## Hf2ZnB2 (Cmmm)
DFT-r2SCAN results
formation energy: -0.75 eV/atom

## NiGeSb (Pbca)
DFT-r2SCAN results
magnetic moment: 0.00 μB/atom

## Ga2Hf5N3 (R-3m)
DFT-r2SCAN results
shear modulus: 122 GPa
Young's modulus: 300 GPa

## Ba3Sc2O6 (I4/mmm)
an optimally tuned hybrid (PBE-based) results
tuned share of exact exchange at short range: 24.2 %
spread of the Wannier function that it's tuned on: 1.57 Å²

## CdSiAsP (I212121)
r²SCAN+D4 results
bulk modulus: 77 GPa

## ullmannite-type NiSbSe
DFT-r2SCAN results
volume: 18.9 Å³/atom
lab value: volume 18.79 Å³/atom (diffraction)

## Gd3SbO7 (Cmcm)
DFT-r2SCAN results
remark: the magnetic order is undecided
magnetic moment: 0.00 μB/atom

## Ba4Pd3Cu (Pmm2), neutral Ba vacancy
r²SCAN+rVV10 results
change of the net moment by a vacancy: 0.00 μB